Simulation summary

Within r²SCAN+rVV10, K2HgReCl8 (space group P2/m) is found to have a NN Hg–Cl separation of 2.34 Å, a NN Re–Cl separation of 2.35 Å and a NN K–Cl separation of 3.00 Å.
tetragonal AlV8 (space group I4/mmm) was studied in DFT-r2SCAN, where its single-crystal elastic constant C11 equals 199 GPa, its single-crystal elastic constant C12 equals 115 GPa, its single-crystal elastic constant C13 equals 102 GPa, its single-crystal elastic constant C33 equals 229 GPa, its single-crystal elastic constant C44 equals 58.5 GPa and its single-crystal elastic constant C66 equals 52.7 GPa.
Within r²SCAN shifted to the HSE06 gap, monoclinic NpUO5 (space group C2/c) is found to have a refractive index in the long-wavelength limit of 2.08, an ε_inf of 4.32, a refractive index n (λ = 589 nm) of 2.17, a long-wavelength refractive-index anisotropy of 0.109, an optical anisotropy Δn (589 nm) of 0.132 and a direct optical absorption onset E_onset at 1 μm⁻¹ of 2.57 eV.
Within DFT-HSE06, LaOS (space group Cmce) is found to have a calculated minimum direct energy gap of 3.07 eV and a calculated energy gap including spin-orbit interaction of 2.50 eV. Experimentally, it has a band gap of 2.56 eV (powder, diffuse reflectance).
rhombohedral Pu2TeF4 (space group R-3m) was studied in r²SCAN+U, where its maximum local spin magnetic moment μ_spin within a sphere equals 4.47 μB.
orthorhombic FeUB4 (space group Pbam) was studied in DFT-r2SCAN, where its bulk modulus B_0 equals 226 GPa.
Within DFT-r2SCAN, tetragonal Cu2TiP (space group I41/amd) is found to have a free-carrier plasma energy without interband screening of 3.17 eV, a minimum Drude plasma frequency over polarization directions of 2.69 eV, a solar absorptivity of the opaque material of 45 %, a daylight transmission at 10 nm thickness of 23 % and a mean imaginary dielectric constant ε₂ due to interband transitions at wavelengths of 800 to 2500 nm of 35.
trigonal YDyGeCl2 (space group P3m1) was studied in r²SCAN+rVV10, where its m*_DOS (electrons) equals 1.0 m_e, its CB effective density of states at room temperature equals 2.6e+19 cm⁻³, its energy separation between the two lowest conduction bands equals 2.37 eV, its hole effective mass equals 0.99 m_e, its m*_DOS,h equals 2.4 m_e and its N_v at room temperature equals 9.1e+19 cm⁻³.
tetragonal VTiTlO6 (space group P42nm) was studied in DFT-r2SCAN, where its heat of formation equals -2.18 eV atom⁻¹.
orthorhombic AuCu2La (space group Cmcm) was studied in DFT-r2SCAN, where its lanthanum 5d occupation number per atom equals 2.4, its mean energy of the filled lanthanum 5d states measured from the Fermi level equals -2.75 eV, its lanthanum 4f occupation number per atom equals 0.2, its mean energy of the filled lanthanum 4f states measured from the Fermi level equals -2.31 eV, its copper 3d occupation number per atom equals 9.7 and its mean energy of the filled copper 3d states measured from the Fermi level equals -2.90 eV.
Within DFT-r2SCAN, rhombohedral BiSc2S (space group R-3m) is found to have an ω_p of 3.62 eV, a square root of the mean-square Fermi velocity of 4.58 ×10⁵ m/s, a λ × ρ_0 of 17.6 ×10⁻¹⁶ Ω m², a minimum plasma energy ħω_p of 2.28 eV, a plasma frequency along the direction where it is highest of 4.13 eV and an electrical resistivity times electron mean free path (ρ·λ) for transport along the best axis of 13.7 ×10⁻¹⁶ Ω m².
Within DFT-r2SCAN, Sr2IrPtIn4 (space group Amm2) is found to have a single-crystal elastic constant C44 of 28.8 GPa, a single-crystal elastic constant C55 of 30.1 GPa and a single-crystal elastic constant C66 of 57.0 GPa.